TiNbCN (P4/mmm, #123); PET-OMAD-S (machine-learned potential); C44 121.8 GPa; Poisson's ratio ν_H in the Hill approximation 0.261; longitudinal wave velocity of the polycrystalline aggregate 8.530 km s⁻¹; shear sound speed (polycrystalline) 4.849 km s⁻¹; elastic-constant Debye temperature T_D 738.5 K; vs lab value: TiNbCN (alloy, Fm-3m): Poisson's ratio = 0.22 (sound velocity)
Sc2TiZn (P4/mmm, #123); PET-MAD-S 1.6 (machine-learned potential); C44 65.98 GPa; Poisson's ratio ν_H in the Hill approximation 0.258; longitudinal wave velocity of the polycrystalline aggregate 5.458 km s⁻¹; shear sound speed (polycrystalline) 3.117 km s⁻¹; elastic-constant Debye temperature T_D 381.7 K
CsCuS (P63/mmc); PET-OMAD-S (machine-learned potential); C44 23.06 GPa; Poisson's ratio ν_H in the Hill approximation 0.231; longitudinal wave velocity of the polycrystalline aggregate 4.023 km s⁻¹; shear sound speed (polycrystalline) 2.381 km s⁻¹; elastic-constant Debye temperature T_D 271.4 K
ordered In0.5Ga0.5F3 (R-3, #148); PET-MAD-S 1.6 (machine-learned potential); C44 53.03 GPa; Poisson's ratio ν_H in the Hill approximation 0.122; longitudinal wave velocity of the polycrystalline aggregate 4.034 km s⁻¹; shear sound speed (polycrystalline) 2.646 km s⁻¹; elastic-constant Debye temperature T_D 368.2 K
ordered Cs0.5K0.5CdP (P-3m1, #164); PET-OMat-S (machine-learned potential); C44 11.25 GPa; Poisson's ratio ν_H in the Hill approximation 0.235; longitudinal wave velocity of the polycrystalline aggregate 3.533 km s⁻¹; shear sound speed (polycrystalline) 2.079 km s⁻¹; elastic-constant Debye temperature T_D 217.7 K
TiV3 (P4/nmm, #129); PET-MAD-S 1.6 (machine-learned potential); C44 17.99 GPa; Poisson's ratio ν_H in the Hill approximation 0.404; longitudinal wave velocity of the polycrystalline aggregate 4.999 km s⁻¹; shear sound speed (polycrystalline) 2.010 km s⁻¹; elastic-constant Debye temperature T_D 278.4 K
MgCdZn2Se4 (I-42m); PET-MAD-S 1.6+D3(BJ) (machine-learned potential); C44 29.70 GPa; Poisson's ratio ν_H in the Hill approximation 0.328; longitudinal wave velocity of the polycrystalline aggregate 4.156 km s⁻¹; shear sound speed (polycrystalline) 2.100 km s⁻¹; elastic-constant Debye temperature T_D 241.1 K
MgPd5Al4 (P4/mmm); PET-OMat-S (machine-learned potential); C44 71.42 GPa; Poisson's ratio ν_H in the Hill approximation 0.344; longitudinal wave velocity of the polycrystalline aggregate 5.034 km s⁻¹; shear sound speed (polycrystalline) 2.453 km s⁻¹; elastic-constant Debye temperature T_D 333.3 K
ZrMoSe4 (P-6m2, #187); rVV10; C44 6.44 GPa; Poisson's ratio ν_H in the Hill approximation 0.312
Mg2CuAu4 (I4/mmm, #139); GGA-PBEsol; C44 44.48 GPa; Poisson's ratio ν_H in the Hill approximation 0.357; longitudinal wave velocity of the polycrystalline aggregate 3.607 km s⁻¹; shear sound speed (polycrystalline) 1.701 km s⁻¹; elastic-constant Debye temperature T_D 220.0 K
FeNiSi2 (P4/mmm, #123); MACE-MPA-0 (machine-learned potential); C44 94.44 GPa; Poisson's ratio ν_H in the Hill approximation 0.359; longitudinal wave velocity of the polycrystalline aggregate 7.343 km s⁻¹; shear sound speed (polycrystalline) 3.442 km s⁻¹; elastic-constant Debye temperature T_D 525.2 K
Sr2AgCuAs2 (P-6m2); SevenNet-0 (machine-learned potential); C44 19.34 GPa; Poisson's ratio ν_H in the Hill approximation 0.325; longitudinal wave velocity of the polycrystalline aggregate 3.762 km s⁻¹; shear sound speed (polycrystalline) 1.916 km s⁻¹; elastic-constant Debye temperature T_D 220.7 K
GaAlNAs (P-4m2); PET-OMat-S (machine-learned potential); C44 57.06 GPa; Poisson's ratio ν_H in the Hill approximation 0.277; Vickers hardness H_V from an empirical formula 7.729 GPa; longitudinal wave velocity of the polycrystalline aggregate 5.968 km s⁻¹; shear sound speed (polycrystalline) 3.316 km s⁻¹; elastic-constant Debye temperature T_D 431.4 K
InAlPBi (P-4m2); SG4; C44 25.09 GPa; Poisson's ratio ν_H in the Hill approximation 0.331; longitudinal wave velocity of the polycrystalline aggregate 3.793 km s⁻¹; shear sound speed (polycrystalline) 1.906 km s⁻¹; elastic-constant Debye temperature T_D 209.5 K
Ti4Si2CN (P-3m1, #164); PET-MAD-S 1.6 (machine-learned potential); C44 148.1 GPa; Poisson's ratio ν_H in the Hill approximation 0.228; longitudinal wave velocity of the polycrystalline aggregate 8.125 km s⁻¹; shear sound speed (polycrystalline) 4.823 km s⁻¹; elastic-constant Debye temperature T_D 682.5 K
ordered Cd0.5Zn0.5S0.75Se0.25 (R3m, #160); Stillinger-Weber (force field); C44 36.96 GPa; Poisson's ratio ν_H in the Hill approximation 0.265; longitudinal wave velocity of the polycrystalline aggregate 5.084 km s⁻¹; shear sound speed (polycrystalline) 2.875 km s⁻¹; elastic-constant Debye temperature T_D 334.4 K